Simulation summary

rutile GeO2 (P42/mnm), +0.8% uniaxial strain along [001]; LDA; mean atomic volume: 9.4 A^3/atom [measured: unstrained GeO2 (P42/mnm): volume = 9.22 Å³/atom (diffraction)]
PrCrO$_{3}$ (R-3c, rhombohedral); PET-OMat-S (machine-learned potential) (remark: without LO-TO splitting); ω$_{max}$(Γ): 692 cm-1
ZrIrZnIn (F-43m), +1% uniaxial strain along [110]; MS-B86bl; DOS near E$_{F}$ (about ±0.2 eV): 0.203 states/eV per atom; average v$_{F}$: 2.644 10⁵ m/s; total energy per atom referenced to zero strain: 0.026 meV atom⁻¹; σ$_{uniaxial}$ (tensile > 0): 0.199 GPa
Nb2AlN (R-3m); PBEsol; mean atomic volume: 13.9 A^3/atom